Simulation summary

AlTa₂O₆ (space group P4₂/mnm, #136), interstitial Na (Naᵢ) by r²SCAN (remark: with one Al atom pushed out of its site, with the framework broken) => single-atom sodium binding energy in the host -1.75 eV
CsI₃ (space group Pnma, #62), (012)-oriented surface by r2SCAN+rVV10 => γ_surf 0.2 J/m^2
Gd₃Pt₄Zn₄ (space group Immm, #71) by r²SCAN (remark: the magnetic order is undecided) => max. atomic moment 7.08 Bohr magnetons, volume magnetization μ0M 1.21 T, absolute value of the spin polarization at EF 14 %, energy by which FM order is favored over the best competing order 2 meV per magnetic atom
Ba₃SrSb₂O₉ (space group P1̄, #2) by r²SCAN => crystallographic density Dx 5.99 g/cm^3, formation energy with respect to competing phases -42 meV per atom, energy of cohesion 5.11 eV/atom
RaSr₃Ti₄O₁₂ (space group Im3̄m, #229) by r2SCAN+rVV10 => E_f -3.5 eV/atom
Ba₂Zr₃S₈ (space group C2/m, #12), start: r²SCAN by GW (G0W0@r2SCAN) => calculated energy band gap 2.7 eV
BaSr₄U₃O₁₄ (space group Cmce, #64), (001)-oriented surface by r²SCAN => γ_surf 1.2 J/m^2
GdGa4 (space group Imma) by r²SCAN => magnetic moment 0.0 μB per atom
CaAg5In (space group I-4m2), (112) surface by r²SCAN => γ_surf 0.8 J/m^2
Zn2SiO4 (space group I-42d) by HSE => calculated energy band gap 4.7 eV [experiment: Zn2SiO4 (willemite, R-3): band gap = 5.4 eV]
MgNiSiO₄ (space group Imma, #74) by r2SCAN+U => max. atomic moment 1.69 Bohr magnetons, volume magnetization μ0M 0.00 T, energy by which FM order is favored over the best competing order -7 meV per magnetic atom
CaPd₄P₃ (space group P4/mmm, #123) by r²SCAN => crystallographic density Dx 7.19 g/cm^3, formation energy with respect to competing phases 39 meV per atom, energy of cohesion 4.32 eV/atom, DOS at EF 0.50 per eV per atom
LaCoAl3Si (space group Pmma) by r²SCAN (remark: the magnetic order is undecided) => max. atomic moment 0.33 Bohr magnetons, volume magnetization μ0M 0.06 T, absolute value of the spin polarization at EF 22 %, energy by which FM order is favored over the best competing order 3 meV per magnetic atom
Ag₂ZnP₂S₆ (space group C2/c, #15) by HSE06+D3 => volume 20 Å³ per atom
Hf4GaP (space group P4/mcc), (221) surface by r2SCAN+rVV10 => γ_surf 2.5 J/m^2
Fe₆Ga₂C (space group P4/mmm, #123) by r²SCAN => bulk modulus B 156 GPa
Rb2TaNiSe4 (space group C2/c) by HSE => calculated minimum vertical gap between the valence and conduction bands 2.44 eV, calculated Eg^SOC 2.41 eV
GdAg2Au (space group Pmmn) by r²SCAN => crystallographic density Dx 11.65 g/cm^3, formation energy with respect to competing phases 37 meV per atom, energy of cohesion 3.71 eV/atom, DOS at EF 0.40 per eV per atom
CuAl8Si7O28 (space group P1) by HSE => calculated energy band gap 1.8 eV
YAg₈Ga₇O₁₆ (space group P1, #1) by r2SCANh => E_f -1.5 eV/atom
Hf₃C₂N (space group P3̄m1, #164) by r2SCAN+rVV10 => E_f -1.5 eV/atom
Zn(N₃)₂ (space group C2, #5) by r²SCAN => crystallographic density Dx 2.52 g/cm^3, formation energy with respect to competing phases 415 meV per atom, energy of cohesion 3.92 eV/atom
Al₂BiP (space group I4̄2d, #122), (102)-oriented surface by r²SCAN => γ_surf 0.7 J/m^2
PrVO₃ (space group P2₁/c, #14), (010)-oriented surface, on: cation by r2SCAN+U (remark: with the H2O and NH3 split) => ΔΔE_ads(H₂O − NH₃) at a metal/metalloid ion site -0.59 eV
RuPt₂ (space group Immm, #71) by r²SCAN => elastic shear modulus 111 GPa, E 294 GPa
SrO2 (space group Immm), (110) surface by r²SCAN => E_vac − E_VBM 4.2 eV
KCuSe (space group P6₃/mmc, #194) by r2SCANh => volume 24 Å³ per atom [experiment: volume = 24.06 Å³/atom (diffraction)]
Pd₇WSe₁₆ (space group R3̄, #148) by r2SCAN+rVV10 => crystallographic density Dx 7.70 g/cm^3, formation energy with respect to competing phases 79 meV per atom, energy of cohesion 3.73 eV/atom, DOS at EF 0.45 per eV per atom
V₅Ge₃C (space group P6₃/mcm, #193) by r²SCAN => E_f -0.5 eV/atom
Pt₃TlAs (space group P4/nmm, #129), (101)-oriented surface, slab: large by r²SCAN => OH adsorption energy (r2SCAN) 0.36 eV, OOH adsorption energy (r2SCAN) 3.46 eV, OH adsorption energy minus OOH adsorption energy with the r2SCAN meta-GGA functional -3.103 eV
Sr6ZrO8 (space group Fm-3m) by HSE => calculated minimum vertical gap between the valence and conduction bands 5.32 eV, crystallographic density Dx 4.76 g/cm^3, formation energy with respect to competing phases 7 meV per atom
C15 ZrZn₂ (space group Fd3̄m, #227) by r²SCAN => crystallographic density Dx 7.42 g/cm^3, formation energy with respect to competing phases -52 meV per atom, energy of cohesion 3.25 eV/atom, DOS at EF 0.44 per eV per atom [experiment: density = 7.16 g/cm³ (cubic)]